Calculated properties

## alpha-GeTe [R3m], at 1.5 GPa
PBEsol results
remark: doubtful: the gap is so narrow that the bands may be inverted
m_h* (harmonic average over directions): 0.100 m₀
experiment: GeTe (R3m): hole mass = 0.3 m_e (2e+20 carriers per cm³, density-of-states)

## KAg3Cl4 [Pm-3m]
PBE results
m_h* (harmonic average over directions): 0.870 m₀
Voigt–Reuss–Hill shear modulus: 9.66 GPa
VRH-averaged elastic modulus E: 26.48 GPa
maximum zone-centre vibrational frequency of the computational cell: 261.5 cm-1
ν_H: 0.371
polycrystalline longitudinal sound velocity: 3.276 km/s

## beta-silicon carbide, +1% biaxial strain in the (001) plane
r2SCAN results
m_h* (harmonic average over directions): 0.455 m₀
experiment: unstrained SiC (3C, F-43m): hole mass = 0.45 m_e

## GaAlP2 [P-4m2], +3.6% biaxial strain in the (110) plane, other dimensions held
r2SCAN results
m_h* (harmonic average over directions): 0.267 m₀
strain energy: 31.05 meV atom⁻¹
mean biaxial stress (tension positive): 6.383 GPa

## Ga2AlN3 [I-4m2]
PBEsol results
m_h* (harmonic average over directions): 0.460 m₀
Voigt–Reuss–Hill shear modulus: 109.2 GPa
VRH-averaged elastic modulus E: 275.9 GPa
elastic constant C11: 376.0 GPa
elastic constant C12: 55.32 GPa

## InP (indium phosphide), +2.4% uniaxial strain along [111]
PBEsol results
m_h* (harmonic average over directions): 0.094 m₀
Voigt–Reuss–Hill shear modulus: 31.92 GPa
VRH-averaged elastic modulus E: 81.80 GPa
strain energy: 4.807 meV atom⁻¹
uniaxial stress (tension positive): 2.538 GPa
experiment: unstrained InP (F-43m): hole mass = 0.64 m_e (weighted average), shear modulus = 34.3 GPa (isotropic average of measured elastic constants), Young's modulus = 95 GPa (polycrystal)

## NaH [Fm-3m]
LDA results
m_h* (harmonic average over directions): 1.305 m₀

## rocksalt strontium sulfide [Fm-3m], +2.4% uniaxial strain along [111], other dimensions held
optB88-vdW results
m_h* (harmonic average over directions): 0.544 m₀
strain energy: 4.365 meV atom⁻¹
uniaxial stress (tension positive): 2.091 GPa

## MgZnTe2 [P-4m2], +0.5% biaxial strain in the (001) plane
PBEsol results
m_h* (harmonic average over directions): 0.279 m₀
strain energy: 0.210 meV atom⁻¹
mean biaxial stress (tension positive): 0.239 GPa

## GaAl2P3 [I-4m2]
LDA results
m_h* (harmonic average over directions): 0.296 m₀

## CaCd2P2 [P-3m1]
LDA results
m_h* (harmonic average over directions): 0.169 m₀

## Cd2SSe [P-4m2], -0.8% biaxial strain in the (001) plane
PBEsol results
m_h* (harmonic average over directions): 0.184 m₀
Voigt–Reuss–Hill shear modulus: 16.03 GPa
VRH-averaged elastic modulus E: 44.01 GPa
elastic constant C11: 84.44 GPa
elastic constant C12: 36.01 GPa

## zincblende boron nitride, +2% biaxial strain in the (110) plane
GFN1-xTB (tight binding) results
m_h* (harmonic average over directions): 0.779 m₀
strain energy: 14.18 meV atom⁻¹
mean biaxial stress (tension positive): 18.61 GPa

## KH [Fm-3m], on the lattice of RbH
PBE results
remark: doubtful
m_h* (harmonic average over directions): 5.852 m₀

## CdCS3 [R-3c]
r2SCAN results
m_h* (harmonic average over directions): 0.885 m₀

## MgZnSe2 [P3m1]
revPBE results
m_h* (harmonic average over directions): 0.363 m₀
Voigt–Reuss–Hill shear modulus: 18.10 GPa
VRH-averaged elastic modulus E: 47.92 GPa
elastic constant C11: 70.27 GPa
elastic constant C12: 35.11 GPa